Calculated properties

K2PtC2 (P-3m1) by HSE06 -> calculated least direct gap 1.69 eV
InGa2N3 (Cmc21) by HSE06 -> calculated least direct gap 2.19 eV, calculated band gap with spin-orbit coupling 2.19 eV, density 6.52 g/cm³, energy above competing phases 38 meV/atom
ZnInAlO4 (Cmcm) by HSE06 -> calculated least direct gap 3.50 eV
Ag2HgGeSe3S (Cm) by r²SCANh -> calculated least direct gap 0.73 eV, calculated band gap with spin-orbit coupling 0.68 eV, density 6.17 g/cm³, energy above competing phases 12 meV/atom
tantalum(V) oxide (C2) by HSE06 -> calculated least direct gap 4.31 eV, calculated band gap with spin-orbit coupling 3.80 eV; vs measured: Ta2O5 (Amm2): band gap = 4.0 eV (powder, diffuse reflectance)
In2Si2O7 (C2/m) by HSE06 -> calculated least direct gap 4.85 eV
Mg2CoNb2O8 (C2/c) by r²SCAN+U -> calculated least direct gap 3.27 eV, calculated band gap with spin-orbit coupling 3.13 eV
TlY2CuS4 (Cmcm) by HSE06 -> calculated least direct gap 2.19 eV, density 5.16 g/cm³, energy above competing phases -7 meV/atom